[isotropic Eliashberg theory in PBEsol] ScTiCN (space group R3m): superconducting T_c within the isotropic approximation to Eliashberg theory = 0.0 K
[isotropic Eliashberg theory in r2SCAN] Tl3Se2 (space group R-3m): superconducting T_c within the isotropic approximation to Eliashberg theory = 2.6 K
[isotropic Eliashberg theory in PBEsol] Zr4RhCu (space group I422): superconducting T_c within the isotropic approximation to Eliashberg theory = 7.3 K
[isotropic Eliashberg theory in r2SCAN] Li2PdAs2 (space group I41/amd): superconducting T_c within the isotropic approximation to Eliashberg theory = 2.1 K
[isotropic Eliashberg theory in r2SCAN] CaTi₄N₅ (space group R3̄m): superconducting T_c within the isotropic approximation to Eliashberg theory = 11.1 K
[isotropic Eliashberg theory in PBEsol] Pb3Bi (space group Cmcm): superconducting T_c within the isotropic approximation to Eliashberg theory = 5.0 K [experiment: Pb0.75Bi0.25 (alloy, amorphous): superconducting temperature = 6.9 K (film)]
[isotropic Eliashberg theory in r2SCAN] InPb (space group R-3m): superconducting T_c within the isotropic approximation to Eliashberg theory = 6.1 K [experiment: InPb (phase not stated): superconducting temperature = 6.65 K]
[isotropic Eliashberg theory in PBEsol] TaMoN (space group P4/nmm): superconducting T_c within the isotropic approximation to Eliashberg theory = 0.3 K
[isotropic Eliashberg theory in PBEsol] CuGeP2 (space group P-4m2): superconducting T_c within the isotropic approximation to Eliashberg theory = 0.0 K
[isotropic Eliashberg theory in PBEsol] MgRh₆P₄ (space group P6̄m2): superconducting T_c within the isotropic approximation to Eliashberg theory = 0.7 K
[isotropic Eliashberg theory in PBEsol] NiAs-type NbS (space group P63/mmc): superconducting T_c within the isotropic approximation to Eliashberg theory = 15.0 K
[isotropic Eliashberg theory in PBEsol] AuBi (space group P6₃/mmc): superconducting T_c within the isotropic approximation to Eliashberg theory = 1.2 K
[isotropic Eliashberg theory in PBEsol] LiCuAs (space group P4/nmm): superconducting T_c within the isotropic approximation to Eliashberg theory = 0.0 K
[isotropic Eliashberg theory in PBEsol] ScRhCu₃Zn (space group R3m): superconducting T_c within the isotropic approximation to Eliashberg theory = 0.4 K
[isotropic Eliashberg theory in PBEsol] SrZnSi2 (space group Cmcm): superconducting T_c within the isotropic approximation to Eliashberg theory = 0.9 K
[isotropic Eliashberg theory in PBEsol] Ti₂Re (space group P3̄m1): superconducting T_c within the isotropic approximation to Eliashberg theory = 0.4 K
[isotropic Eliashberg theory in PBEsol] CuS₂ (space group Pnnm): superconducting T_c within the isotropic approximation to Eliashberg theory = 0.4 K [experiment: CuS2 (Pa-3): superconducting temperature = 1.5 K (by resistivity and heat capacity, on a single crystal)]
[isotropic Eliashberg theory in PBEsol] Y₂C₂S (space group C2/m): superconducting T_c within the isotropic approximation to Eliashberg theory = 1.2 K
[isotropic Eliashberg theory in PBEsol] LiZr₃P₄ (space group I4/mmm): superconducting T_c within the isotropic approximation to Eliashberg theory = 0.1 K
[isotropic Eliashberg theory in PBEsol] Nb3TcH8 (space group Pm-3m): superconducting T_c within the isotropic approximation to Eliashberg theory = 0.7 K
[isotropic Eliashberg theory in PBEsol] Mg₂TlPb (space group Fm3̄m): superconducting T_c within the isotropic approximation to Eliashberg theory = 2.6 K
[isotropic Eliashberg theory in PBEsol] Zr₂RuCu (space group Fm3̄m): superconducting T_c within the isotropic approximation to Eliashberg theory = 3.9 K
[isotropic Eliashberg theory in PBEsol] Y₂TcH₆ (space group Fm3̄m): superconducting T_c within the isotropic approximation to Eliashberg theory = 20.7 K
[isotropic Eliashberg theory in PBEsol] CuBe2 (space group Fd-3m): superconducting T_c within the isotropic approximation to Eliashberg theory = 0.0 K
[isotropic Eliashberg theory in PBEsol] AcRu₂As₂ (space group I4/mmm): superconducting T_c within the isotropic approximation to Eliashberg theory = 3.2 K
[isotropic Eliashberg theory in r2SCAN] BaRh₂H₇ (space group Cmmm): superconducting T_c within the isotropic approximation to Eliashberg theory = 1.2 K
[isotropic Eliashberg theory in PBEsol] YMgIr₄ (space group F4̄3m): superconducting T_c within the isotropic approximation to Eliashberg theory = 10.5 K
[isotropic Eliashberg theory in PBEsol] D022 TiAl₃: superconducting T_c within the isotropic approximation to Eliashberg theory = 0.0 K
[isotropic Eliashberg theory in PBEsol] Li₄Sr₃Ge₂Sb₂ (space group Immm): superconducting T_c within the isotropic approximation to Eliashberg theory = 0.0 K
[isotropic Eliashberg theory in PBEsol] TlPb₃ (space group Pm3̄m): superconducting T_c within the isotropic approximation to Eliashberg theory = 4.1 K
[isotropic Eliashberg theory in PBEsol] Nb₂TcB₂ (space group P4/mbm): superconducting T_c within the isotropic approximation to Eliashberg theory = 2.2 K
[isotropic Eliashberg theory in PBEsol] Li₂AgSi₂ (space group I4₁/amd): superconducting T_c within the isotropic approximation to Eliashberg theory = 0.0 K